First-principles data

stannic selenide (SnSe₂) [R-3m], two-dimensional (2D) nanosheet, 1L / r2SCAN+D3(BJ) / ionization energy 6.33 eV
BaAuSbSe₃ [P2₁/m], (010) surface, 6.1 Å thick / DFT-PBEsol / ionization energy 4.48 eV
CdHgZn3Te5 [R3m], (11-20) surface, 8.8 Å film / BEEF-vdW / ionization energy 5.41 eV
cobalt phosphoselenide (CoPSe) [P2₁/c], (100) surface, 11.1 Å thick / DFT-PBEsol / ionization energy 4.87 eV
YTaN₂O [Pmc2₁], (010) surface, 18.4 Å thick / HISS+SOC / ionization energy 6.16 eV
cubic Cs₂NaAlF₆, (110) surface, 9.1 Å thick / BEEF-vdW / ionization energy 7.31 eV
Hf₂SnS₅Se, vanadium-for-Hf substitution (next to 6 S) in a sheet, on 1 of 6 sublattice sites / DFT-r2SCAN / ionization energy 6.39 eV
YSO [Cmce], (110) surface, 5.1 Å thick / SCAN+rVV10 / ionization energy 4.99 eV
Cr₂TeO₆, (001)-cut slab, film thickness ~9 Å / DFT-r2SCAN / ionization energy 7.32 eV
zirconium(IV) oxide (ZrO₂) [C2/m], (010) surface, 10.4 Å thick / DFT-PBEsol / ionization energy 5.68 eV
HgZn₂S₃, (11-20)-cut slab, film thickness ~8 Å, plane indexed on the ordered lattice / DFT-HSE06 / ionization energy 6.54 eV
ordered In₀.₄Al₀.₆N [C2], (100) surface, 14.6 Å thick / N12 / ionization energy 3.80 eV
Ga2AsSb [Pmn21], (110) surface, 8.1 Å film / DFT-PBEsol / ionization energy 4.74 eV
Tl₂PdHgCl₆ [C2/m], (100) surface, 10.3 Å thick / HSE12s / ionization energy 7.12 eV
Cs₂K₂CdP₂ [R-3m], (11-20) surface, 14.4 Å thick / DFT (LDA) / ionization energy 2.77 eV
Bi₂Sb₂S₃Te₃, two-dimensional (2D) nanosheet / DFT-r2SCAN / ionization energy 5.50 eV
copper aluminum selenide (CuAlSe₂) [R3m], (11-20) surface, 11.9 Å thick / rMS-RPBEl / ionization energy 4.69 eV
NaIBr₃ [P-1], (100) surface, 11.1 Å thick / TM / ionization energy 6.33 eV
Fe₂Ga₂S₅ [P-3m1], two-dimensional (2D) nanosheet, 1L / r2SCAN+rVV10 (remark: not the ground state) / ionization energy 4.34 eV
Cu₂CrSe₄, two-dimensional (2D) nanosheet / DFT-r2SCAN / ionization energy 5.12 eV
Ga₂Al₂NP₃ [Cm], (010) surface, 5.5 Å thick / DFT (LDA) / ionization energy 5.44 eV
ordered AlP₀.₇₅As₀.₂₅ [P3m1], (11-20) surface, 5.8 Å thick / MS-PBEl / ionization energy 5.77 eV
InSiTeS₂, two-dimensional (2D) nanosheet / DFT-HSE06 / ionization energy 6.38 eV
RbIF, (101)-cut slab, film thickness ~8 Å, plane indexed on the ordered lattice / DFT (LDA) / ionization energy 4.42 eV
CoOsF₆ [R-3], (11-20) surface, 10.4 Å thick / DFT-PBEsol / ionization energy 6.69 eV
CuGaOS [P2₁/c], (001) surface, 14.7 Å thick / r2SCAN+SOC / ionization energy 4.96 eV
SrHN [I4mm], (110) surface, 7.9 Å thick / rev-vdW-DF2 (remark: doubtful: the cell's symmetry or starting geometry may have kept it from a lower structure) / ionization energy 2.38 eV
Sr3BeN2O [P4/mmm], (110) surface, 5.3 Å film / DFT-PBEsol / ionization energy 2.69 eV
Ra₂ZrO₄ [I4/mmm], (100) surface, 10.5 Å thick / r2SCAN+rVV10 / ionization energy 3.62 eV
post-perovskite calcium metastannate, (110) surface, 9.0 Å thick / r2SCAN+D3(BJ)-ATM / ionization energy 5.93 eV [experiment: CaSnO3 (Pnma): ionisation energy 8.305 eV (film, 12 nm, in situ UPS)]
W2MoVO8 [Cmm2], (010) surface, 6.8 Å film / DFT-r2SCAN / ionization energy 5.73 eV
Sn₂TeSe₆, two-dimensional (2D) nanosheet / r2SCAN+D3(BJ) / ionization energy 5.80 eV